Computed values

When GaAl5P5As [P3m1, no. 156] (-2.4% (0001) biaxial strain) is calculated with PBEsol, the volume per atom is 20.1 A^3/atom.
We ran PBEsol on ordered Zr0.75Ti0.25O2 [I-42m, no. 121] (+1.6% (001) biaxial strain) (remark: doubtful: two programs disagree under PBEsol) and found that its elastic strain energy is 8.158 meV per atom.
When MgZnPbMnO6 [R3, no. 146] is calculated with PBEsol+SOC, the maximum local spin moment is 2.693 μ_B and the maximum absolute local orbital moment is 0.027 μ_B.
We ran HSE06 on Ag2ZnGeS4 [I-42m, no. 121] (remark: doubtful: it includes the strain energy of another functional's geometry) and found that its ΔH_f is -0.45 eV atom⁻¹. Experiment gives Ag2ZnGeS4 (phase not stated) a formation enthalpy of -448.9 kJ/mol (298.15 K, from equilibrium with GeS, Ge and ZnS, extrapolated from about 500 K, EMF of galvanic cells).
We ran MACE-MPA-0+D3(BJ) (machine-learned potential) on CB4Cl6O [R3m, no. 160] (P = 1.5 GPa) (remark: without LO-TO splitting) and found that its highest Γ-point phonon frequency is 2139 1/cm.
We ran HSE06 on Pb2Cd2SnSe5 [Cm, no. 8] (with the lattice vectors of Pb2Cd2ZnSe5) and found that its theoretical energy band gap is 0.86 eV.
We ran HSE06 on La5V2O12 [C2/m] (spins ferromagnetic) and found that its theoretical energy band gap is 1.46 eV.
When YMnFeSi2 [F222, no. 22] (P = 3 GPa) is calculated with PBEsol, the density of electronic states g(E) within roughly 0.4 eV on either side of the Fermi level is 0.744 states/eV per atom, the spin polarization around the Fermi energy is -35.30 % and the maximum local spin moment is 1.786 μ_B.
We ran HSE06 on Cu2MnTiS4 [Fmm2, no. 42] and found that its theoretical energy band gap is 1.99 eV.
When bromoform (CHBr3) [P63, no. 173] is calculated with HSE06+D3, the volume per atom is 26.6 A^3/atom.
We ran PBEsol+DMFT on FePt3 [I4/mmm] and found that its maximum long-time d-shell magnetic moment in the paramagnetic phase is 2.754 μ_B and its largest equal-time local magnetic moment of any d shell is 2.935 μ_B.
We ran HSE06 on In2Sc3BN6 [Pm, no. 6] (remark: doubtful: it includes the strain energy of another functional's geometry) and found that its ΔH_f is -0.86 eV atom⁻¹.
When Ta5Ag3 [C2/m, no. 12] ((010)-plane biaxial strain: +1.6%, cell clamped out of plane) is calculated with LDA, the density of electronic states g(E) within roughly 0.2 eV on either side of the Fermi level is 0.884 states/eV per atom.
When CuPtF6 [P-1] is calculated with r2SCAN (remark: doubtful), the effective mass of electrons is 5.00 m_0.
We ran HSE06 on CsCr5Te8 [C2/m, no. 12] (P = 0.5 GPa) and found that its magnetic moment is 1.07 μB per atom.
When Ag2VPO6 [C2/m, no. 12] (-1% (100) biaxial strain) is calculated with HSE06, the volume per atom is 12.4 A^3/atom. Experiment gives unstrained Ag2VPO6 (C2/m) a volume of 12.33 Å³/atom (diffraction).